DFT results

In experiments on WTe2 (Pmn21), the work function is 4.9 eV ((001) face, laser ARPES). According to rVV10, a sheet of orthorhombic tungsten(IV) telluride (layer count 1) has an E$_{vac}$ − E$_F$ of 4.5 eV.

According to vdW-DF-cx, a (010)-oriented surface of disilicon dinitride oxide (Si$_2$N$_2$O) [Cmc2$_1$, orthorhombic] (d$_{slab}$ = 5.5 Å) has a computed band gap of 2.5 eV.

According to PBEsol, α-elemental chromium (remark: doubtful) has a density of electronic states g(E) within roughly 0.4 eV on either side of the Fermi level of 0.764 states/eV per atom.

According to LDA, a matlockite-type BaClF(100) slab [P4/nmm, tetragonal] (d$_{slab}$ = 6.6 Å) has a computed direct band gap of 4.718 eV.

At the HSE03 level, a Pb$_2$S$_2$SnTe(11$\bar{2}$0) slab [P3m1, trigonal] (d$_{slab}$ = 8.7 Å) shows a computed band gap of 1.3 eV.

At the PBEsol level, ordered Si$_{0.5}$Sn$_{0.25}$Ge$_{0.25}$ [Cm, monoclinic] shows an E$_{form}$ of 0.1 eV per atom.

At the LDA level, a NiPdSi(11$\bar{2}$0) slab [P3m1, trigonal] (d$_{slab}$ = 7.9 Å) shows an E$_{vac}$ − E$_F$ of 5.0 eV.

At the revTPSS level, ordered Al$_{0.5}$In$_{0.5}$B$_3$N$_2$P$_2$ [Pm, monoclinic] (remark: doubtful: it includes the strain energy of another functional's geometry) shows an excess enthalpy over a mechanical mixture of P21/m InB$_3$N$_2$P$_2$ and P21/m AlB$_3$N$_2$P$_2$ of 17.61 meV per atom.

According to PBEsol, the (110) surface of B2 ScRh [Pm-3m] (6.8 Å film) has a surface energy σ of 1.8 J m⁻².

At the PBE level, a neutral Cu interstitial in GaF3 [R-3c] (32-atom cell) shows a largest atomic shift in the host crystal of 0.140 Å.

According to PBE, a substitutional antimony impurity at the tin site in ordered Sn$_{0.125}$Si$_{0.875}$ [R3, rhombohedral] (sublattice concentration 1/4) has a computed occupied-unoccupied gap of 0.000 eV.

In the lab, PtCoO2 (R-3m) shows a = 2.823, c = 17.808 Å (delafossite, hexagonal setting, powder XRD). According to r2SCAN, PtCoO2 [R-3m] has a unit-cell parameter a of 2.824 Å, a length of lattice vector c of 17.84 Å, a density of 11.56 g/cm^3, a mean nearest-neighbour distance of 1.924 Å and a minimum interatomic distance of 1.898 Å.

At the WC level, the (110) surface of Au3CuIn2 [P4mm] (7.5 Å film) shows a computed band gap of 0.0 eV.

According to PBEsol, a CoGeNiSi(010) slab [Pmn2$_1$, orthorhombic] (d$_{slab}$ = 5.3 Å) has an E$_{vac}$ − E$_F$ of 4.8 eV.

At the PBE level, a gamma-CuTi(101) slab (d$_{slab}$ = 11.1 Å) shows an E$_{vac}$ − E$_F$ of 4.3 eV.

According to LDA, a neutral vacant cadmium site in ordered Cd$_{0.5}$Hg$_{0.5}$S [R3m, rhombohedral] (28-site supercell) (remark: doubtful) has a net spin magnetic moment per cell of 0.222 μB and a largest atomic spin magnetic moment of 0.035 μB.